Simulation summary

DFT (PBE) predicts that a nanosheet of rhombohedral NbSSe [R3m, #160] (1-layer slab) has a mean density of states in a window of roughly ±0.2 eV centred on EF of 0.902 states/eV per atom.
RPBE gives a neutral Hf vacancy (site 2 of 2) in Hf3ZrO8 [P2/m] (24-atom cell) a net spin magnetic moment per cell of 3.983 μ_B and a max. atomic spin moment ms of 0.584 μ_B.
When the (110) surface of ZnSe (F-43m) is measured, the electron affinity is 4.12 eV ((110) face, photoemission ionisation energy minus band gap). DFT (PBEsol) predicts that a (110)-oriented surface of zinc selenide (ZnSe) (10.0 Å slab) has an electron affinity χ of 3.87 eV.
DFT (PBEsol) predicts that cubic ordered Si0.625Ge0.375 [P-43m, #215] has a crystal density of 3.552 g/cm^3, a lattice parameter a of 5.512 Å, a mean separation ⟨d⟩ between silicon and its 4 closest neighbors of 2.382 Å and a mean separation ⟨d⟩ between germanium and its 4 closest neighbors of 2.395 Å.
PET-MAD-S 1.6+D3(BJ) (machine-learned potential) predicts that chalcopyrite CdSiAs2 has a single-crystal elastic constant C44 of 46.53 GPa, a ν (Hill average) of 0.281, a polycrystalline longitudinal elastic wave velocity vl of 4.690 km/s, a polycrystalline transverse sound velocity of 2.587 km/s and a θD^el of 299.3 K.
DFT (PBEsol) gives the (100) surface of PtNiSi2 [Pmn21] (3.5 Å film) a work function φ of 4.86 eV.
In experiments on bulk GaSe (ε, P-6m2), the smallest direct gap is 2.03 eV (single crystal, 300 K, from excitonic lineshape fit to absorption edge, E perpendicular to c, optical absorption). GLLB-SC predicts that a nanosheet of 2H ε-GaSe (2 ML) has a theoretical minimum direct band gap of 2.480 eV.
When MoP4 (C2/c) is measured, a = 5.313, b = 11.159, c = 5.834 Å (single crystal, 293 K, single-crystal XRD, on the paper's own axes). DFT (PBEsol) gives monoclinic molybdenum phosphide (MoP4) [C2/c, #15] a lattice parameter a of 5.299 Å, a lattice constant b of 11.12 Å, a c of 5.781 Å, a crystal density of 4.575 g/cm^3, a mean nearest-neighbour distance of 2.242 Å and a β angle of the conventional unit cell of 110.5 degrees.
DFT (PBEsol) predicts that Mg_Li in hexagonal LiBC [P63/mmc, #194] (1/18 substitution) (remark: doubtful: it includes the strain energy of another functional's geometry) has a substitution energy of 1.07 eV.
WC predicts that the (110) B2 CdSr surface (16.9 Å slab) has a work function φ of 2.87 eV.
DFT (PBE) predicts that the (110) B2 RuTi surface (10.9 Å slab) has a γ_surf of 2.58 J m-2.
DFT-LDA gives V_B^{0} in orthorhombic BN [Fmm2, #42] (24 atoms per supercell) (remark: doubtful: the moment doesn't fit the electron count, so bands are partly filled on this k-mesh) a net spin magnetic moment per cell of 2.557 μ_B and a max. atomic spin moment ms of 0.682 μ_B.
MACE-MPA-0 (machine-learned potential) gives ScHf4N5 [I4/m] a volume per atom of 11.6 A^3/atom.
DFT (PBEsol) predicts that V_O^{0} (site 2 of 6) in orthorhombic hafnium zirconium tantalum oxide (Hf2ZrTaO8) [Amm2, #38] (24 atoms per supercell) (remark: doubtful) has a mean density of states in a window of roughly ±0.4 eV centred on EF of 0.181 states/eV per atom.
r2SCAN+rVV10 gives a (010)-oriented surface of orthorhombic titanium aluminum arsenide (TiAlAs) [Fdd2, #43] (8.9 Å slab) (remark: doubtful: it includes the strain energy of another functional's geometry) a γ_surf of 1.84 J m-2.
DFT (PBE) gives Ag2PdH4 [I4/mmm] a volume per atom of 10.9 A^3/atom.
DFT (PBEsol) gives triclinic hafnium zirconium tin oxide (Hf2ZrSnO8) [P1, #1] (remark: doubtful: the cell and its end members may not have kept one structure) a HfZrO4–HfSnO4 mixing energy (P21 endmembers as reference) of 12.12 meV atom⁻¹.
In the lab, the (11-20) surface of ZnO (P63mc) shows an electron affinity of 4.38 eV ((11-20) face). DFT (PBE) gives a (11-20)-oriented surface of zinc oxide (ZnO) (6.6 Å slab) an electron affinity χ of 4.69 eV.
DFT-LDA gives CuPt-ordered In0.5Ga0.5Sb [R3m, #160] a mean density of states in a window of roughly ±0.4 eV centred on EF of 0.054 states/eV per atom.
Experimentally, Ag (Fm-3m) has a = 4.085 Å (fcc) and a density of 10.5 g/cm³ (pure). r2SCAN meta-GGA gives Ag [Fm-3m] a lattice parameter a of 4.105 Å, a crystal density of 10.36 g/cm^3, a mean nearest-neighbour distance of 2.902 Å and a mean separation ⟨d⟩ between silver and its 12 closest neighbors of 2.902 Å.
PET-OMAD-S (machine-learned potential) gives the (11-20) surface of AgHf2N3 [R-3m] (8.2 Å film) a γ_surf of 2.00 J m-2.
DFT-LDA gives V_Ti^{0} (site 1 of 2) in monoclinic hafnium titanium tungsten silicide (HfTi2WSi8) [Pm, #6] (24 atoms per supercell) a mean radial shift ⟨Δr⟩ of the defect's first neighbours (negative if inward) of -0.092 Å and a largest atomic shift in the host crystal of 0.161 Å.
SCAN gives the (110) surface of AgCuAl2 [P4mm] (7.9 Å film) a work function φ of 4.42 eV.
BLYP gives the (11-20) rhombohedral CdPbSSe surface [R3m, #160] (8.5 Å slab) an electron affinity χ of 3.25 eV.
DFT (PBE) predicts that a (100) thin film of FeCo2Ni2 intermetallic (~11 Å thick, indexed on the ordered crystal's axes, outermost Co replaced by Pt) has a theoretical bandgap energy of 0.00 eV.
Experiment gives bulk SnS2 (CdI2 type, P-3m1) a smallest direct gap of 2.88 eV (single crystal, forbidden direct transitions, optical absorption). rSCAN gives a nanosheet of 4H-SnS2 (1-layer slab) a theoretical minimum direct band gap of 2.146 eV.
HSE03 predicts that trigonal GaIn3Se2S2 [P3m1, #156] has a theoretical widest gap in the density of states around EF of 1.217 eV and a theoretical energy gap between occupied and unoccupied states of 1.217 eV.
DFT (PBE) gives a (110)-oriented surface of tetragonal TiWRu2 intermetallic [P4/mmm, #123] (6.3 Å slab) a theoretical bandgap energy of 0.00 eV.
In experiments on SiO2 (amorphous), the ionisation energy is 9.4 eV. DFT-LDA predicts that a (110)-oriented surface of stishovite (SiO2) (14.7 Å slab) has an ionization potential (IP) of 8.17 eV.
PET-OMat-S (machine-learned potential) gives SnSiC2 [R3m] a single-crystal elastic constant C44 of 103.7 GPa.
DFT (PBE) gives trigonal AlGa2P2As [P3m1, #156] a volume per atom of 22.0 A^3/atom.
As measured, Si0.5Ge0.5 (alloy, amorphous) has an optical gap of 1.43 eV (film, hydrogenated a-Si,Ge:H, about 50 at.% Ge, magnetron sputtered, Tauc plot). rSCAN predicts that the (11-20) rhombohedral ordered Si0.5Ge0.5 surface [R-3m, #166] (3.9 Å slab, dangling bonds saturated with H) has a theoretical bandgap energy of 2.38 eV.